Computed values

BaMgGe in P4/nmm was studied in HSE, where its volume equals 28.9 Å³/atom. Measurements on it find a volume of 28.42 Å³/atom (diffraction).